Computed values

potassium lithium bromide (KLi4Br5) (#4) by r2SCAN => computed band gap 5.28 eV
intermetallic ScRh2Al3 (#191) by r2SCAN => volume 16.3 Å³ per atom
intermetallic SmTlPb2 (#139) by r2SCAN => volume 28.5 Å³ per atom
Bi2B3O6(BO3) (C2) by r2SCAN+rVV10 => formation energy -2.19 eV per atom
Be2(HPO3)(H2PO2)2 (#8) by PBE => net magnetic moment 0.00 μB per atom
intermetallic LaAu (#62) by PBE => volume 27.9 Å³ per atom
CaTiN2 (P4/nmm) by r2SCAN => density 3.58 g/cm³, cohesive energy 5.73 eV/atom
antimony pentoxide (Sb2O5) (#82) by r2SCAN => formation energy -1.22 eV per atom [measured: Sb2O5 (C2/c): formation enthalpy -232 kcal/mol (298 K)]
europium nickel boride (EuNi4B4) (#86) by PBE => net magnetic moment 0.00 μB per atom
Ta2Si (I4/mcm), (101) surface by r2SCAN => surface energy 2.78 J/m²
sodium orthothiosilicate (Na4SiS4) (#114) by r2SCAN => net magnetic moment 0.00 μB per atom
scheelite-type potassium periodate by HSE06 => volume 17.9 Å³ per atom [measured: volume 17.49 Å³/atom (diffraction)]
β-Li2TiO3 (C2/c) by r2SCAN => computed least direct gap 3.75 eV
niobium osmium silicide (NbOsSi) (#189), spin-paired calculation by PBE => density 11.44 g/cm³, cohesive energy 7.20 eV/atom, states at Fermi level 0.84 per eV per atom
Y3Ni11B4 (P6/mmm) by r2SCAN => density 7.50 g/cm³, energy above competing phases 21 meV/atom, cohesive energy 5.37 eV/atom, states at Fermi level 0.54 per eV per atom
GdRh3Si2 (Imma) by r2SCAN => density 9.13 g/cm³, energy above competing phases -40 meV/atom, cohesive energy 6.06 eV/atom, states at Fermi level 0.15 per eV per atom